{"compound": "SrV2O5", "space_group": "P2_1/m", "method": "SCAN+rVV10", "largest spin moment on one atom [μB]": 0.985}
{"compound": "TiRu3Al2", "system": "film with its surfaces parallel to the (010) planes, about 13 Å thick ({110} on the underlying cubic axes), with Ga for the outermost Al", "method": "HSE03", "density of states within about 0.2 eV of the Fermi level [states/eV per atom]": 0.548}
{"compound": "Ta3Mo", "space_group": "P4/nmm", "method": "BEEF-vdW", "density of states within about 0.2 eV of the Fermi level [states/eV per atom]": 1.112}
{"compound": "Ti2TeSe6", "system": "vanadium substitutional on Te in a sheet, 1 in 5", "method": "r2SCAN+D3(BJ)", "ionization potential [eV]": 5.73}
{"compound": "Sc5HfZn6", "system": "film with its surfaces parallel to the (010) planes, about 14 Å thick ({110} on the underlying cubic axes), with Y for the outermost Sc", "method": "HSEsol", "density of states within about 0.2 eV of the Fermi level [states/eV per atom]": 0.715}
{"compound": "In2Sb4Se4Te5", "space_group": "Cm", "system": "nanosheet, 1 layer", "method": "HSE06+D3(BJ)", "computed band gap [eV]": 0.77}
{"compound": "AgBiF4", "space_group": "P4/mmm", "system": "(101) surface, 13.0 Å film", "method": "r2SCAN", "electron affinity [eV]": 3.93}
{"compound": "magnesium ditelluride (MgTe2)", "space_group": "Pnnm", "system": "(0 1 0) surface plane, 14.1 Å film", "method": "r2SCAN", "ionization potential [eV]": 4.99}
{"compound": "Zr5Al2Sn", "space_group": "Fmmm", "method": "PBEsol", "density of states within about 0.4 eV of the Fermi level [states/eV per atom]": 1.176}
{"compound": "Zn12In", "space_group": "C2/m", "system": "neutral Zn vacancy (site 3 of 3), 26-atom cell", "method": "HSE06", "density of states within about 0.4 eV of the Fermi level [states/eV per atom]": 0.289}
{"compound": "Li2NiO2", "space_group": "P-3m1", "system": "(0001) surface, 4.9 Å film", "method": "PBEsol", "magnetic moment [μB/atom]": 0.40}
{"compound": "yttrium monocarbide (YC)", "space_group": "C2/m", "system": "(0 1 0) surface plane, 8.7 Å film", "method": "HSE06", "work function [eV]": 3.19}
{"compound": "Ta5Mo3", "space_group": "Pmm2", "system": "neutral Ta on the Mo site (next to 4 Mo and 4 Ta), 32-atom cell", "method": "MS-PBEl", "density of states within about 0.4 eV of the Fermi level [states/eV per atom]": 0.920}
{"compound": "HfMnIrRh", "space_group": "F-43m", "method": "MACE-MPA-0 (machine-learned potential)", "remark": "without LO-TO splitting", "highest zone-center phonon [cm-1]": 208}
{"compound": "ordered Sn0.3125Ge0.625Si0.0625", "space_group": "P3m1", "system": "neutral Sn interstitial, 48-atom cell, from the pure elements", "method": "r2SCAN", "remark": "doubtful: it includes the strain energy of another functional's geometry", "formation energy [eV]": 2.46}
{"compound": "Ca2ZnGa6(1 1 0)", "space_group": "C2/m", "system": "10.1 Å film", "method": "r2SCAN", "remark": "doubtful: the cells may differ in a second way, such as a distortion that only some of them made, so their differences needn't come from the stated change", "distance between the film's outermost nuclei [Å]": 8.658}
{"compound": "Ti4ZnN3", "space_group": "P63/mmc", "system": "Al substituting for Zn, 12.5% Al", "method": "r2SCAN-L", "density of states within about 0.4 eV of the Fermi level [states/eV per atom]": 0.458}
{"compound": "Cd4HgSTe4", "space_group": "R3m", "method": "PET-OMAD-S (machine-learned potential)", "bulk modulus [GPa]": 43}
{"compound": "Sn3Ge4", "space_group": "P-1", "system": "neutral Sn interstitial, 28-atom cell", "method": "LDA", "density of states within about 0.4 eV of the Fermi level [states/eV per atom]": 0.151}
{"compound": "ordered Ta0.875Nb0.125", "space_group": "I4/mmm", "method": "LDA", "density of states within about 0.4 eV of the Fermi level [states/eV per atom]": 1.370}
{"compound": "La2AuZnSi2(11-20)", "space_group": "P-6m2", "system": "6.4 Å film", "method": "PET-OMAD-S (machine-learned potential)", "surface energy [J/m2]": 1.15}
{"compound": "HfNbNiGe2", "space_group": "C2/m", "system": "Ti substitutional on Hf, 1 in 6", "method": "r2SCAN", "substitution energy [eV]": 0.25}
{"compound": "TaNb2Mo3", "space_group": "Pmma", "system": "neutral Ta on the Nb site (next to 4 Mo and 4 Nb), 24-atom cell", "method": "r2SCAN+SOC", "density of states within about 0.4 eV of the Fermi level [states/eV per atom]": 0.726}
{"compound": "ordered Cd0.875Hg0.125Se", "space_group": "P3m1", "system": "neutral missing Cd atom (site 3 of 7), 48-atom cell, from the pure elements", "method": "r2SCAN+SOC", "remark": "doubtful: it includes the strain energy of another functional's geometry", "formation energy [eV]": 3.64}
{"compound": "ScTl2BiS4", "space_group": "P2/m", "system": "Cl substituting for S (6-fold site), 1 in 16", "method": "HSE06", "computed widest gap near the Fermi level [eV]": 1.152, "computed gap between filled and empty levels [eV]": 0.000}
{"compound": "PbSnSe2(11-20)", "space_group": "R-3m", "system": "10.6 Å film", "method": "r2SCAN", "surface energy [J/m2]": 0.42}
{"compound": "CuSbTe", "space_group": "Pnma", "system": "(100) surface, 12.8 Å film", "method": "MACE-MPA-0 (machine-learned potential)", "surface energy [J/m2]": 0.24}
{"compound": "alpha-cristobalite germania", "method": "PET-OMat-S (machine-learned potential)", "volume [Å³/atom]": 15.8, "experiment": "GeO2 (P42/mnm): volume = 9.23 Å³/atom (diffraction)"}
{"compound": "Ta3Nb3AsP5", "space_group": "Cm", "method": "r2SCAN", "computed gap between filled and empty levels [eV]": 0.000}
{"compound": "CaTlI3", "system": "Hg substitutional on Tl in a sheet, 1 in 6", "method": "HSE12", "remark": "doubtful", "ionization potential [eV]": 5.79}
{"compound": "InGa3Al3N7", "space_group": "R3m", "system": "neutral Ga-on-Al antisite (site 3 of 3), 42-atom cell, from the pure elements", "method": "r2SCAN", "formation energy [eV]": 1.83}
{"compound": "BaYCuNiO5", "space_group": "P4mm", "method": "r2SCAN", "density of states within about 0.4 eV of the Fermi level [states/eV per atom]": 0.365}